Compound  Space group  System  Theory  Result  experimental value
ordered Hf0.5Zr0.5O2  Pmmn, orthorhombic  -0.5% axial strain in the [100] direction  PBE  lattice constant a 3.587 Å; lattice constant b 3.617 Å; lattice constant c 10.51 Å; density 8.125 g/cm³; mean distance to the nearest neighbour 2.069 Å; shortest distance from Hf to its first shell of neighbours 2.062 Å  -
InGa2P3  Imm2  -2% biaxial strain in the (001) plane  PBEsol  lattice constant a 3.858 Å; lattice constant b 11.59 Å; lattice constant c 5.701 Å; density 4.522 g/cm³; mean distance to the nearest neighbour 2.365 Å; shortest distance from Ga to its first shell of neighbours 2.334 Å  -
PtInSn  F-43m  -  PBEsol  lattice constant a 6.403 Å; density 10.84 g/cm³; mean distance to the nearest neighbour 2.773 Å; shortest distance from In to its first shell of neighbours 2.773 Å; longest distance from In to its first shell of neighbours 2.773 Å  -
ordered In1.5Al0.5O3  R3, rhombohedral  (0001)-plane biaxial strain: +1.6%  PBE  lattice constant a 5.478 Å; lattice constant c 14.07 Å; density 6.367 g/cm³; mean distance to the nearest neighbour 2.033 Å; shortest distance from O to its first shell of neighbours 1.952 Å; longest distance from O to its first shell of neighbours 2.325 Å  -
molybdenum mononitride  P63/mmc, hexagonal  -0.8% axial strain in the [0001] direction  PBEsol  lattice constant a 2.838 Å; lattice constant c 11.22 Å; density 9.329 g/cm³; mean distance to the nearest neighbour 2.143 Å; shortest distance from Mo to its first shell of neighbours 2.128 Å; longest distance from Mo to its first shell of neighbours 2.187 Å  unstrained MoN (hexagonal): density = 9.18 g/cm³ (theoretical (full) density)
SiSI2  C2/m  +1.5% uniaxial strain along [010]  rVV10  lattice constant a 14.85 Å; lattice constant b 3.697 Å; lattice constant c 10.94 Å; density 4.018 g/cm³; mean distance to the nearest neighbour 2.441 Å; shortest distance from S to its first shell of neighbours 2.074 Å  -
ordered Cd0.25Mg0.5Zn0.25S0.75Se0.25  Cm, monoclinic  (001)-plane biaxial strain: -1.2%  r2SCAN  lattice constant a 8.008 Å; lattice constant b 7.999 Å; lattice constant c 5.768 Å; density 3.609 g/cm³; mean distance to the nearest neighbour 2.413 Å; shortest distance from S to its first shell of neighbours 2.356 Å  -
B31 nickel monosilicide  -  -  PBE  lattice constant a 5.190 Å; lattice constant b 3.350 Å; lattice constant c 5.623 Å; density 5.896 g/cm³; mean distance to the nearest neighbour 2.288 Å; shortest distance from Ni to its first shell of neighbours 2.288 Å  a = 5.186, b = 3.331 Å (orthorhombic Pnma, Pnma setting, powder XRD, on the paper's own axes), density = 5.97 g/cm³ (orthorhombic, calculated from X-ray lattice constants)